First-principles data

Task: estimate the PBEsol result for PbAg2GeS3Se [P21].
Answer: E_form -0.29 eV per atom

Task: estimate the optB88-vdW result for RuCo2Ir2ZnGa2 [P4mm].
Answer: total magnetic moment per atom 0.52 μ_B/atom

Task: estimate the rMS-RPBEl result for CaMgAg3AuIn2 [R3m] (R3m order with 17% unlike pairs).
Answer: electronic DOS in a window of about ±0.4 eV centered on the Fermi energy 0.309 states/eV per atom

Q: What does HSE06 give for Cs3H2F [Cmcm]?
A: The theoretical E_gap is 3.66 eV.

Task: estimate the PBEsol result for Mn2SnPb3 [Fmm2] (+2.4% biaxial strain in the (001) plane, other dimensions held).
Answer: theoretical E_gap 0.00 eV

Task: estimate the MVS result for UAsSe [P4/nmm].
Answer: total magnetic moment per atom 0.91 μ_B/atom
Experiment gives it a saturation moment per atom of 0.43 μB (4.2 K, spontaneous moment from easy-axis magnetisation).

Q: What does r²SCAN give for Fe7Co [I4/mmm]?
A: The electronic DOS in a window of about ±0.2 eV centered on the Fermi energy is 0.576 states/eV per atom, the spin polarization P close to the Fermi level is -56.43 %, the GH is 74.98 GPa, the E_Hill is 197.9 GPa, the stiffness matrix element C11 is 304.9 GPa and the stiffness matrix element C12 is 86.19 GPa.

Q: What does rev-vdW-DF2 give for Bi2Sb4Se9 [P-1]?
A: The average volume per atom is 27.8 Å^3/atom.

Q: What does PBEsol give for KHgTlCl6 [P312]?
A: The minimum optical phonon frequency ω_min at the Γ point (imaginary modes negative) is 29.75 cm⁻¹, the average high-frequency dielectric constant is 3.316 and the long-wavelength refractive index n∞ averaged over polarisation directions is 1.821.

Q: What does r²SCAN give for Li2TaBiO6 [R3] (+3% shear strain between [0001] and [11-20])?
A: The theoretical direct band gap is 2.180 eV.

Q: What does PBEsol give for RhAu4 [Immm]?
A: The electronic DOS in a window of about ±0.2 eV centered on the Fermi energy is 0.803 states/eV per atom, the GH is 40.60 GPa, the E_Hill is 113.8 GPa, the Voigt-Reuss-Hill Poisson ratio ν_VRH is 0.402, the aggregate compressional wave velocity VP is 3.688 km s⁻¹ and the polycrystalline transverse sound velocity is 1.494 km s⁻¹.

Task: estimate the PBEsol+DMFT result for Ta2Co [I4/mcm] (-1.5% uniaxial strain along [110]).
Answer: largest persistent d-electron local moment in the paramagnet 0.096 μB, largest instantaneous d-shell magnetic moment 1.434 μB and quasiparticle mass enhancement factor m*/mb 1.076

Task: estimate the mBEEF result for CsCl-type PuTe.
Answer: average volume per atom 26.5 Å^3/atom
When PuTe (Fm-3m) is measured, the volume is 29.09 Å³/atom (diffraction).

Task: estimate the EAM (force field) result for TiNiAl6 [C2/m] (at 2.5 GPa) (remark: doubtful: it relaxed to a cell whose proportions differ from the given one's by over 8%).
Answer: average volume per atom 15.7 Å^3/atom

Task: estimate the r²SCAN result for ScPt5As [P4/mmm].
Answer: electronic DOS in a window of about ±0.2 eV centered on the Fermi energy 0.226 states/eV per atom, GH 76.22 GPa, E_Hill 203.7 GPa, stiffness matrix element C11 295.8 GPa, stiffness matrix element C12 173.1 GPa and stiffness matrix element C13 159.9 GPa

Task: estimate the SevenNet-l3i5 (machine-learned potential) result for Ti2TaSn [P42/mmc] (+1% biaxial strain in the (001) plane).
Answer: average volume per atom 18.6 Å^3/atom